* V₁₂NiSi₃ (No. 47): PBEsol density of states N(E) averaged over approximately E_F ± 0.4 eV 1.176 states/eV per atom
* TaNb₄Si₃ (No. 140), (101) facet, 9.0 Å thick layer: PET-OMat-S (machine-learned potential) specific surface energy 2.16 J/m2
* ScPt₂Si (No. 63), (010) facet, 9.8 Å thick layer: vdW-DF-cx work function 3.22 eV
* hexagonal GST147, silicon substitutional on antimony (site 1 of 2), 1-in-16 replacement: r2SCAN+SOC (remark: doubtful: it includes the strain energy of another functional's geometry) energy of substitution 0.84 eV
* MnPd₉Au₂ (No. 123), copper substitutional on gold, 1-in-4 replacement: PBEsol (remark: doubtful) near-E_F spin polarization 5.05 %, M_tot per cell 9.787 Bohr magnetons
* wurtzite zinc telluride, iron substitutional on zinc, Fe doping level: 5.56%: CAM-B3LYP calculated HOMO-LUMO energy gap ΔE_HL 4.877 eV, M_tot per cell 4 Bohr magnetons, maximum spin magnetic moment on a single atom 3.490 Bohr magnetons
* KRh₂P₂ (No. 139): r2SCAN+SOC atomic volume 20.0 Å^3/atom; vs measured: volume = 19.59 Å³/atom (diffraction)
* NbTi₅Si₆ (No. 71), arsenic substitutional on silicon (site 1 of 3), 1-in-12 replacement: PET-OMat-S (machine-learned potential) energy of substitution 0.12 eV
* Sr₆SiSn₂ (No. 189), (101̄0) facet, 22.4 Å thick layer: HSE06 calculated VBM–CBM gap 0.00 eV
* LaCu₂ (No. 141), (110) facet, 12.7 Å thick layer: r2SCAN+SOC density of states N(E) averaged over approximately E_F ± 0.2 eV 0.678 states/eV per atom
* MnFe2PdNi2 (P4/mmm), (110) surface, 5.5 Å film: r2SCAN+rVV10 density of states N(E) averaged over approximately E_F ± 0.2 eV 0.631 states/eV per atom, near-E_F spin polarization -56.47 %, maximum spin magnetic moment on a single atom 4.125 Bohr magnetons
* Sc₂IrRhPt₂Zn₂ (No. 115): PBEsol density of states N(E) averaged over approximately E_F ± 0.4 eV 0.377 states/eV per atom, excess enthalpy over a mechanical mixture of F4̄3m ScRhPtZn and F4̄3m ScIrPtZn -0.599 meV per atom
* Na₄SiCN₄ (No. 12): PBEsol bulk modulus B_0 41 GPa
* In₂AsSb (No. 115): PET-MAD-S 1.6 (machine-learned potential) atomic volume 31.6 Å^3/atom
* Hf₂TiNi₄Ge₄ (No. 71): PBEsol density of states N(E) averaged over approximately E_F ± 0.4 eV 0.453 states/eV per atom
* SrCuNiP₂ (No. 119), silver substitutional on nickel, 1-in-5 replacement: LDA (remark: doubtful: it includes the strain energy of another functional's geometry) energy of substitution 1.14 eV
* Sc₂CoAl₃ (No. 194), (101̄0) facet, 4.5 Å thick layer: r2SCAN density of states N(E) averaged over approximately E_F ± 0.2 eV 0.995 states/eV per atom
* MgCdAgInS₄ (No. 8): PBEsol+D3(BJ) (remark: doubtful: it includes the strain energy of another functional's geometry) excess enthalpy over a mechanical mixture of Cm Mg₂AgInS₄ and Cm Cd₂AgInS₄ 0.729 meV per atom
* MgSn₄ZnO₆, neutral zinc on the tin site (site 2 of 4) in a sheet, 36 atoms per supercell: HSE06 calculated width of the largest electronic gap close to E_F 3.187 eV, calculated HOMO-LUMO energy gap ΔE_HL 3.187 eV
* WIr5Al4 (P4/mmm), (110) surface, 6.2 Å film: r2SCAN+D3(BJ)-ATM density of states N(E) averaged over approximately E_F ± 0.2 eV 0.587 states/eV per atom
* Fe₂CoNi (No. 47), (110) facet, 8.1 Å thick layer: vdW-DF2 (remark: doubtful: it includes the strain energy of another functional's geometry) specific surface energy 1.74 J/m2
* hexagonal GaTe (P63/mmc), Bi substituting for Ga, 1 in 16: rVV10 density of states N(E) averaged over approximately E_F ± 0.4 eV 0.071 states/eV per atom
* Ag2Al2STe3 (C2): r2SCAN atomic volume 28.0 Å^3/atom
* AgCu₃Au₄Sn₄ (No. 12), (010) facet, 13.1 Å thick layer: HSE06 calculated VBM–CBM gap 0.00 eV